Computed values

## corundum-type In2O3, under biaxial strain of +1.5% in the (0001) plane
DFT-PBEsol results
atomic volume: 13.0 Å^3/atom
experiment: unstrained In2O3 (R-3c): volume 12.61 Å³/atom (diffraction)

## InGaN2 (space group P3m1, #156)
SevenNet-0 (machine-learned potential) results
atomic volume: 13.9 Å^3/atom

## enargite (Cu3AsS4), under biaxial strain of -1.5% in the (001) plane
DFT-PBEsol results
strain-induced change in total energy: 4.544 meV atom⁻¹
half-trace of the in-plane stress tensor (compression negative): -2.622 GPa

## K4AgAuBi2 (space group C2/m), +1% biaxial strain in the (100) plane
PBE+D3(BJ) results
atomic volume: 34.6 Å^3/atom